Simulation summary

crystal; symmetry; system; theory; remark; volume per atom [Å3/atom]; experiment
ZrMo3S8; Imm2; -; GFN1-xTB (tight binding); doubtful: it relaxed to a cell whose proportions differ from the given one's by over 8%; 18.7; -
rhombohedral Al₅N₃PAs; R3m, no. 160; -; DFT (r2SCAN); -; 14.2; -
rhombohedral Nb₂TiTa₂C₅; R3m, no. 160; at a pressure of 4 GPa; PET-MAD-S 1.6 (machine-learned potential); -; 10.8; -
trigonal Hf₂Ta₂S₅Se₃; P3m1, no. 156; -; rev-vdW-DF2; -; 21.5; -
anatase-type ZrO2; I41/amd; -; hybrid DFT (HSE06); -; 14.2; ZrO2 (P21/c): volume = 11.72 Å³/atom (diffraction)
orthorhombic GeSi₅; C222, no. 21; -; GFN1-xTB (tight binding); -; 22.4; -
monoclinic Ba₂FeCu₃Ga₁₀; Cm, no. 8; at a pressure of 10 GPa; PET-OMAD-S (machine-learned potential); -; 16.2; -
Sr2Fe2O5; Pbcm; -0.8% uniaxial strain along [010]; SevenNet-0 (machine-learned potential); -; 14.1; unstrained Sr2Fe2O5 (Ima2): volume = 13.57 Å³/atom (diffraction)